Crystal & Space group & System & Method & Remark & Result & observed \\
\hline
HfSnSe4 & P-4m2 & at 1.5 GPa & PBEsol & - & lattice constant a 4.529 Å; lattice constant c 6.954 Å; mass density 7.136 g/cm^3; average nearest-neighbor distance ⟨d$_{NN}$⟩ 2.636 Å; shortest Hf nearest-neighbour distance 2.585 Å; maximum first-shell bond length around hafnium 2.585 Å & - \\
Zr$_{5}$NbC$_{3}$N$_{3}$ & P3m1, no. 156 & - & PBE & - & formation energy per atom -1.30 eV/atom & - \\
wurtzite AlP & P63mc & +2% biaxial strain in the (0001) plane & PBEsol & - & ε$_{s}$ 10.9 & unstrained AlP (zincblende, F-43m): static permittivity 9.8 \\
InGa$_{3}$PSb$_{3}$ & R3m, no. 160 & - & r2SCAN & doubtful & electronic density of states near the Fermi level (within about 0.2 eV) 0.013 states/eV per atom & - \\
Al$_{2}$O$_{3}$ & Pna2$_{1}$, no. 33 & -2% (001) biaxial strain & r2SCAN & - & lattice constant a 4.740 Å; b 8.145 Å; lattice constant c 9.062 Å; mass density 3.872 g/cm^3; average nearest-neighbor distance ⟨d$_{NN}$⟩ 1.785 Å; shortest O nearest-neighbour distance 1.727 Å & Al2O3 (Pna21): a = 4.844, b = 8.33, c = 8.955 Å (diffraction, on the paper's own axes); unstrained Al2O3 (κ, Pna21): density 3.72 g/cm³ \\
Ti2NI & P-6m2 & - & PBE & - & volume per atom 15.6 Å³ per atom & - \\
ordered Zr$_{0.5}$Ti$_{0.5}$O$_{2}$ & Cmmm, no. 65 & +2.25% uniaxial deformation along [010] & PET-OMAD-S (machine-learned potential) & - & volume per atom 11.7 Å³ per atom & - \\
Ag & Fm-3m & - & PBE & - & Poisson's ratio from the Hill-averaged bulk and shear moduli 0.358; speed of sound (longitudinal, polycrystalline) 3.627 km/s; transverse wave speed c$_{T}$ in a polycrystalline solid 1.708 km/s; Debye temperature Θ$_{D}$ from the average sound velocity 219.2 K & Poisson's ratio 0.38 (bulk), longitudinal speed of sound 3.6 km/s (approximate), transverse speed of sound 1590 m/s, or 1.59 km/s (from measured elastic properties), Debye temperature 215 K (representative value) \\
YSc$_{3}$GaN$_{5}$ & R3m, no. 160 & - & PBE & - & volume per atom 11.8 Å³ per atom & - \\
Cs2HgF4 & I4/mmm & +3% biaxial strain in the (001) plane, other dimensions held & LDA & - & average nearest-neighbor distance ⟨d$_{NN}$⟩ 2.423 Å; shortest Cs nearest-neighbour distance 2.877 Å; maximum first-shell bond length around cesium 3.312 Å & - \\
Bi$_{2}$WO$_{6}$ & Cmce, no. 64 & - & PBEsol & - & formation energy per atom -1.74 eV/atom & Bi2WO6 (Pca21): formation enthalpy -1441 kJ/mol (oxide-melt solution calorimetry) \\
MgCdHgSe3 & P3m1 & -0.8% biaxial strain in the (11-20) plane & r2SCAN & - & hole conductivity effective mass (directional harmonic mean) 0.200 mₑ; E(ε) − E(0) 0.926 meV per atom; mean in-plane stress (negative in compression) -0.600 GPa & - \\